Simulation summary

Crystal; Symmetry; Theory; Result; experiment
wurtzite-stannite Li2CdGeS4; -; r2SCAN+D4; "lattice constant a 7.749 angstrom; lattice parameter b 6.809 angstrom; lattice parameter c 6.373 angstrom"; a = 7.737, b = 6.85, c = 6.369 Å (single crystal, 295 K, single-crystal X-ray diffraction, on the paper's own axes)
ilmenite NiTiO3; R-3; PBE+U; total (electronic + ionic) dielectric constant 20.9; static permittivity 17.1 (powder, impedance spectroscopy at 1 kHz)